Computed values

Compound	Space group	Case	observed	Method	Remark	Formation energy [eV/atom]
Ni$_3$(BO$_3$)$_2$	Pnnm, No. 58	-	-	HSEsol	-	-2.00
L21 Pd$_2$ZrIn	-	-	-	r2SCAN+D3	-	-0.77
NaAsS$_2$	P2$_1$/c, No. 14	-	-	r2SCAN+D3	-	-0.73
K$_2$Ca(CO$_3$)$_2$	R$\bar{3}$m, No. 166	-	-	PBE	-	-2.02
Rb$_3$Nb$_2$AsSe$_{11}$	Cc, No. 9	-	-	MS2	-	-0.80
wakefieldite (YVO$_4$)	-	-	-	SCAN	-	-3.33
NaAlGe	P4/nmm, No. 129	-	-	r2SCANh	-	-0.27
CaMn$_2$O$_4$ marokite	-	-	-	r²SCAN	-	-2.51
CsYTe$_3$O$_8$	R$\bar{3}$, No. 148	-	-	r2SCAN+D3	-	-1.86
As1 Se2 Tl1	P21/c	-	-	r2SCAN+D4	-	-0.29
beta-K3AlF6	I4/m	-	K3AlF6 (I41/a): formation enthalpy -795 kcal/mol (298 K)	PET-OMat (a learned potential that was trained on PBE), at its own relaxed structure and not DFT's	-	-3.16
tetragonal SrC$_2$	-	-	formation enthalpy -84.5 kJ/mol (tetragonal, 298 K)	PBE0	-	-0.03
scheelite CaWO$_4$	-	-	formation enthalpy -387 kcal/mol, or -2.8 eV/atom (298 K)	vdW-DF-cx	-	-2.75
CdI2-type SnSe$_2$	-	-	formation enthalpy -124.7 kJ/mol (298 K)	LDA	-	-0.33
melilite-type Sr$_2$MgSi$_2$O$_7$	-	-	formation enthalpy -921.74 kcal/mol (298 K)	PBE	-	-2.98
LuNi	Pnma, No. 62	-	formation enthalpy -94.59 kJ/mol (powder, high-temperature direct synthesis calorimetry)	r2SCAN+D3	-	-0.45
LaRu4P12	Im-3	-	-	r²SCAN	-	-0.77
CrB-type ZrNi	-	-	formation enthalpy -101 kJ/mol (give or take 0.016, by direct synthesis calorimetry)	MACE-MPA-0 (a learned potential that was trained on PBE), at its own relaxed structure and not DFT's	-	-0.45
1T-CrTe2	P-3m1	-	-	rVV10	-	-0.12
kalininite (ZnCr$_2$S$_4$)	-	-	-	PBE	-	-0.78
L10 FePt	-	-	formation enthalpy -45.9 kJ/mol (give or take 0.02)	r2SCAN, corrected for spin-orbit coupling	-	-0.33
U$_3$Si	I4/mcm, No. 140	-	formation enthalpy -22 kcal/mol, or -0.239 eV/atom (298 K)	AM05	-	-0.26
Pb$_2$Nb$_2$O$_3$(SeO$_3$)$_4$	C2/c, No. 15	-	-	B3LYP	-	-1.56
D022 TaPd$_3$	-	-	formation enthalpy -144.4 kJ/mol (direct synthesis calorimetry at 1473 K)	r2SCAN+D3	-	-0.49
C15 ScCo$_2$	-	structure from r2SCAN relaxation	formation enthalpy -97.49 kJ/mol (powder, direct synthesis calorimetry)	RPA	from ferromagnetic hcp Co	-0.29
IrSn2	Fm-3m	-	-	BEEF-vdW, with its ensemble's spread	-	-0.23
Th$_3$Si$_2$	P4/mbm, No. 127	-	formation enthalpy -279.6 kJ/mol (298 K)	r2SCAN, corrected for spin-orbit coupling	-	-0.69
α-CoI$_2$	P$\bar{3}$m1, No. 164	-	formation enthalpy -22.2 kcal/mol (298 K)	r2SCAN0	-	-0.77
InGaO$_3$ II	-	-	-	BEEF-vdW	-	-1.70
Cs$_2$HfF$_6$	P$\bar{3}$m1, No. 164	-	-	HSEsol	-	-3.60
ThRh$_3$	Pm$\bar{3}$m, No. 221	-	formation enthalpy -321.7 kJ/mol, or -0.8335 eV/atom (cubic, 298 K)	vdW-DF-cx	-	-0.69
Th$_2$S$_3$	Pnma, No. 62	-	formation enthalpy -258.6 kcal/mol (298 K, solution calorimetry)	PET-OMATPES (a learned potential that was trained on r2SCAN), at its own relaxed structure and not DFT's	-	-2.23